RbSrAu2Sb2 (space group P-6m2) | DFT (r2SCAN) | resistivity at 300 K of a square wire 8 nm wide in r2SCAN 33.1 μΩ cm
monoclinic CrInBr₃ (space group C2/c) | r²SCAN+rVV10 | density 4.65 g/cm³ | energy above competing phases 22 meV/atom | cohesive energy 3.03 eV/atom
CaNbO2N (space group Pmc21) | r²SCAN's bands and phonons, by Fröhlich's formula | Fröhlich coupling α of the more strongly coupled carrier, with r2SCAN's phonons 2.9
rhombohedral strontium orthovanadate (space group R3̄m) | DFT (r2SCAN) | electronic permittivity 3.59 | lowest optical vibration at Γ -67 cm⁻¹ | highest vibration at Γ, with the longitudinal shift 973 cm⁻¹
tetragonal In₃Rb (space group P4/nmm) | r²SCAN+rVV10 | density 5.52 g/cm³ | energy above competing phases 23 meV/atom | cohesive energy 2.41 eV/atom | states at Fermi level 0.45 per eV per atom
monoclinic Ag₃CsS₂ (space group C2/m) | r²SCAN+rVV10, averaged at 300 K | mean hole mass 0.89 mₑ
CsBiO2 (space group C2/c) | r²SCAN, averaged at 300 K | mean hole mass 3.06 mₑ
orthorhombic TiCdCs₂Se₄ (space group Fddd), gap: HSE06 | the Bethe-Salpeter equation (on r²SCAN's bands, from HSE06's gap) | photon energy of the first bright exciton (counted from HSE06's gap) 2.15 eV
hexagonal Ba₂NO₆H₃ (space group P6̄2m) | r²SCAN+rVV10 | formation energy -1.72 eV per atom
tetragonal Nb₃Hf₂ (space group I4/mmm) | DFT (r2SCAN) | formation energy 0.10 eV per atom
cubic Al₁₈W₂Hf₂Th (space group Fd3̄m) | r²SCAN, for the best-conducting or the mean polarisation (remark: above a zero of ε1 at 0.93 eV that is too damped to count) | energy of the lowest plasmon for the best-conducting or the mean polarisation 17.02 eV
InBP2O8 (space group I-4) | hybrid DFT (HSE06) | theoretical band gap 5.87 eV
Pb2HgBr2F2 (space group I4/mmm) | HSE06+D3 | formation energy -1.42 eV per atom
orthorhombic CsP₅ (space group Imm2) | hybrid DFT (HSE06) | theoretical band gap 2.55 eV
cubic cadmium indium sulfide (space group Fd3̄m), temperature: 300 | Boltzmann equation in PET-MAD, on a structure that the potential relaxed and DFT didn't | mean lattice thermal conductivity at 300 K by the Boltzmann equation in a learned potential 4.40 W/(m K) | lattice thermal conductivity in its best direction at 300 K by the Boltzmann equation in a learned potential 4.40 W/(m K) | lattice thermal conductivity in its worst direction at 300 K by the Boltzmann equation in a learned potential 4.40 W/(m K) | ratio of the best direction's lattice thermal conductivity to the worst's at 300 K by the Boltzmann equation in a learned potential 1.00 | mean lattice thermal conductivity with one isotope of each element at 300 K by the Boltzmann equation in a learned potential 4.42 W/(m K) | mean width of the phonons, as a share of their frequency, at 300 K by the Boltzmann equation in a learned potential 2.4 %
BiAuO2 (space group C2/c) | hybrid DFT (HSE06) | theoretical band gap 1.36 eV
tetragonal Ru₂CaP₂ (space group I4/mmm) | DFT (PBEsol) | theoretical band gap 0.00 eV
rhombohedral CaRb₄Sb₂ (space group R3̄m) | r²SCAN, of the electrons alone | birefringence 0.097 | refractive index 2.541
orthorhombic MgRbPSe₄ (space group I222) | G0W0 with spin-orbit coupling | theoretical band gap 3.74 eV
tetragonal NbInO₃ (space group I4₁md) | DFT (r2SCAN) | density 5.67 g/cm³ | energy above competing phases 62 meV/atom | cohesive energy 5.76 eV/atom
trigonal Al₂Pb₂Te₅ (space group P3̄m1) | rVV10 | theoretical least direct gap 0.30 eV
orthorhombic PtCaSi (space group Pnma) | DFT (r2SCAN) | width of the hyperbolic range of photon energy 0.00 eV | chroma C* 17 | lightness L* 76 | redness a* 1 | yellowness b* 17 | least plasma energy over polarisations 3.47 eV
rhombohedral Y₅Ca₃P₄ (space group R3̄m) | DFT (r2SCAN) | highest vibration at Γ, without the longitudinal shift 322 cm⁻¹ | lowest optical vibration 38 cm⁻¹ | frequency of Ca in step with its own copies 82 cm⁻¹
BaLaAlO4 (space group I4mm) | DFT (r2SCAN) | formation energy -3.35 eV per atom
monoclinic CsHfO₅H₅ (space group Cm) | at 0 K, r²SCAN | largest clamped Pockels coefficient r 5.48 pm/V | clamped n³r in the best direction 26.5 pm/V | largest clamped n³r over the permittivity along the field 2.89 pm/V
orthorhombic Zr₃O₃N₂ (space group Cmcm) | r²SCAN with independent particles and HSE06's gap, at long wavelengths | long-wave birefringence by independent particles 0.154 | long-wave refractive index by independent particles 2.25
Rb2Zr3Se5 (space group P-3m1) | r²SCAN+rVV10 | formation energy -1.52 eV per atom
orthorhombic ZrCuTlSe₃ (space group Cmcm) | DFT (r2SCAN) | electron effective mass 0.68 electron masses
monoclinic BaI₃Br (space group Cm) | r²SCAN+rVV10 | magnetic moment 0.00 μB per atom
monoclinic InSb₂Se₄Br (space group C2/m) | r²SCAN+rVV10 | hole mass in the heaviest direction 1.99 mₑ | holes' distance to the next band at their edge 0.39 eV | electrons' least distance to the next band, among the states near their edge 0.13 eV | holes' least distance to the next band, among the states near their edge 0.08 eV | mean hole mass within the layers 0.64 mₑ
tetragonal MgBa₂F₆ (space group I4/mmm) | r²SCAN+rVV10 | density 5.24 g/cm³ | energy above competing phases -4 meV/atom | cohesive energy 5.41 eV/atom
Cs2AgBiBr6 (space group Fm-3m) | hybrid DFT (HSE06) | theoretical least direct gap 3.20 eV; vs measured: Cs2AgBiBr6 (Fm-3m): smallest direct gap 2.5 eV (film, optical absorption)